Computed values

r2SCAN+rVV10 gives 1T-PdTe₂ a particle elongation (Gibbs–Wulff construction) of 1, a flatness of the Wulff construction of 1.57, a percentage of total facet area from the dominant form in the equilibrium morphology of 39 %, a weighted surface energy of the Wulff shape of 0.52 J/m^2, a formation energy of a 5 nm nanoparticle of -0.243 eV per atom and a sphericity (Wulff construction) of 0.88.

hybrid DFT (HSE06) gives BaSr7Ta32O88 in P312 a computed bandgap energy of 5.08 eV.

DFT (r2SCAN) predicts that NaTaN2 in P2/c (no spin) has a cell volume per atom of 11.9 Å3/atom.

HSE06 with spin-orbit coupling where it matters, at 300 K gives brownmillerite Sr2In2O5 in Ima2 an electron density-of-states effective mass (HSE06) of 0.33 m_0.

r2SCAN+rVV10 gives the (011) surface of Hg₃Cd₈CrTe₁₂ in P1, No. 1 a γ_surf of 0.43 J/m^2.

optB86b-vdW predicts that the (001) surface of HfTe₃ in P2₁/m, No. 11 has a work function of 5.02 eV.

optB86b-vdW predicts that Pb₄GeTe₅ in R3̄m, No. 166 has a cell volume per atom of 32.8 Å3/atom.

hybrid DFT (HSE06) gives Ca₄BiBr₅ in Cmmm, No. 65 a computed smallest valence-to-conduction band separation at the same k-point of 2.39 eV and a computed band gap including spin-orbit coupling of 1.95 eV.

r2SCAN+rVV10 gives PrAgAsP in Pnma, No. 62 a cell volume per atom of 21.1 Å3/atom.

hybrid DFT (HSE06) gives CuPtPS2 in Cmc21 a computed bandgap energy of 0.72 eV.

hybrid DFT (HSE06) predicts that Ag8Cd3Ge4WTe12Se4 in Cm has a computed bandgap energy of 0.00 eV.

hybrid DFT (HSE06) gives LuY₁₅Ag₁₆Se₃₂ in P1, No. 1 a computed bandgap energy of 2.09 eV.

DFT (r2SCAN) predicts that the (101) surface of La₂Ni₄GeSb₃ in P4̄m2, No. 115 (without spin polarization) has a γ_surf of 1.07 J/m^2.

r2SCAN+rVV10 predicts that BaS₂ in C2/c, No. 15 has a cell volume per atom of 29.2 Å3/atom. As measured, it has a volume of 29.04 Å³/atom (diffraction).

DFT (r2SCAN) gives La₇ScTi₈Sb₈O₄₈ in P312, No. 149 a cell volume per atom of 13.2 Å3/atom.

r2SCAN+rVV10 predicts that Mg2CdZn2Se5 in I-4m2 has a weighted surface energy of the Wulff shape of 0.56 J/m^2, a percentage of total facet area from the dominant form in the equilibrium morphology of 63 %, a flatness of the Wulff construction of 1.04, a particle elongation (Gibbs–Wulff construction) of 1, a sphericity (Wulff construction) of 0.913 and a formation energy of a 5 nm nanoparticle of -0.927 eV per atom.

r2SCAN+rVV10 predicts that Ba₃In₂ in C2/c, No. 15 has a bulk modulus of 23 GPa.

r2SCAN+rVV10 gives the (112̄0) surface of AuSiP in R3m, No. 160 an ionization energy of 5.69 eV.

r2SCAN+rVV10 predicts that ScInS₃ in I4₁/amd, No. 141 (without spin polarization) has a heat of formation of -1.46 eV per atom.

DFT (r2SCAN) gives Sc₂Hf₃N₄ in C2/m, No. 12 a modulus of rigidity (G) of 135 GPa and a Young's modulus (Y) of 332 GPa.

band alignment in G0W0 (on r2SCAN's bands) gives the (010) surface of monoclinic Ga₂Se₃ a G₀W₀ ionisation potential (IP) of 6.49 eV and a G0W0 electron affinity of the most stable surface of 4.00 eV.

r2SCAN+rVV10 predicts that Gd₃YO₆ in Ia3̄, No. 206 has a computed bandgap energy of 4.04 eV.

HSEsol predicts that zinc-blende AlSb has a cell volume per atom of 28.8 Å3/atom. As measured, it has a volume of 28.86 Å³/atom (diffraction).

r2SCAN, against HSE06's band edges gives Si-site Cu (Cu(Si)) in α-quartz SiO₂ in P3₂21, No. 154 a donor transition level below the conduction band minimum of 7.41 eV, an acceptor level above the VBM of 2.50 eV, a trap depth of the deepest defect level, relative to the nearest band edge of 2.86 eV, a peak emission energy Eem of the defect of 4.04 eV and a defect capture barrier Eb (classical) of 4.65 eV.